DFT results

Cd5SeTe4 (space group I-4m2), (100) surface, 6.8 Å film by HSE03 -> ionization energy 5.7 eV
TiV5 intermetallic (space group Cmmm), (100) facet, t_film = 4.3 Å by TM -> density of states within about 0.2 eV of the Fermi level 1.183 states/eV per atom
MoPt6Ni5 intermetallic, slab model of the (001) surface, approximately 11 Å in thickness, {110}-oriented in the parent tetragonal frame, palladium in place of the outermost nickel by DFT (r2SCAN) -> net moment 0.3 μB/atom
Fe2Ni7 intermetallic (space group P-31m), (0001) facet, t_film = 18.1 Å by BEEF-vdW (remark: doubtful: it includes the strain energy of another functional's geometry) -> surface energy 1.8 J/m2
neptunium boride NpB6 (space group P4/mmm), Vac_{B}^{×} defect (site 1 of 2), B-rich limit, 28-atom supercell by MACE-MPA-0 (machine-learned potential) -> defect formation energy 1.7 eV
LaRh6Ge3As (space group P-6m2), Zn_{Ge} defect, 1/9 substitution by DFT (r2SCAN) -> density of states within about 0.4 eV of the Fermi level 0.390 states/eV per atom
Sc3NO3 (space group P21/m), Si_{N} defect, 1/4 substitution by DFT (r2SCAN) -> lattice constant a 6.060 Å, lattice constant b 3.258 Å, lattice constant c 8.771 Å, mean distance from the doped site to its 5 nearest neighbours 2.435 Å, change in volume per atom 5.631 %
LaCdInGaAl4 (space group P4mm) by rSCAN -> computed band gap 0.0 eV
In6N5As (space group P31m) by DFT-PBEsol -> volume 17 Å³/atom
HRhS2 (space group Pmn21), freestanding sheet, 1L nanosheet by G0W0+BSE -> binding energy of the lowest direct exciton 0.425 eV, energy of the lowest bright exciton 1.277 eV
Sb2O3 (space group Pccn) by MACE-MPA-0 (machine-learned potential) -> volume 19 Å³/atom; vs lab value: volume 16.50 Å³/atom (diffraction)
calcium hafnium nitride CaHfN2 (space group R-3m), (11-20) facet, t_film = 11.4 Å by SCAN+rVV10 -> electron affinity 2.3 eV
La4Po3Te (space group Pm-3m) by rev-vdW-DF2 -> density of states within about 0.4 eV of the Fermi level 0.598 states/eV per atom, highest zone-centre vibration of the computed cell 133.2 cm⁻¹, energy of mixing from LaPo and LaTe in the Fm-3m structure 5.982 meV/atom
PdAg2 intermetallic (space group I4/mmm) by SCAN+rVV10 -> volume 16 Å³/atom
Mg3BN3 (space group P63/mmc), Au substituting for B, 1 in 6 by optB88-vdW (remark: doubtful: it includes the strain energy of another functional's geometry) -> substitution energy 5.2 eV
Y8FeSb3Te2Se2 (space group C2/m) by SevenNet-l3i5 (machine-learned potential) -> transverse speed of sound in a polycrystal 2.061 km/s, elastic Debye temperature 225.3 K